Calculated properties

With SevenNet-l3i5 (machine-learned potential), we obtain for the scandium aluminum nitride Sc<sub>4</sub>AlN<sub>5</sub> (I4/mmm) (remark: without LO-TO splitting) a top optical phonon of 734 cm⁻¹.
With MACE-MPA-0 (machine-learned potential), we obtain for intermetallic AgZn (R-3m) an energy of formation of -0.04 eV per atom. Experiment gives AgZn (Pm-3m) a formation enthalpy of -13 kJ/mol.
Calculations on the mercury zinc sulfide HgZnS<sub>2</sub> (P3m1) (at 2 gigapascals) with PBEsol yield a mean electron mass of 0.07 electron masses.
Calculations on CsFe<sub>2</sub>SiAs (I4mm) ((110)-layered antiferromagnetic order) with PBEsol yield a density of 5.285 g/cm³ and a mean distance to the nearest neighbour of 2.521 Å.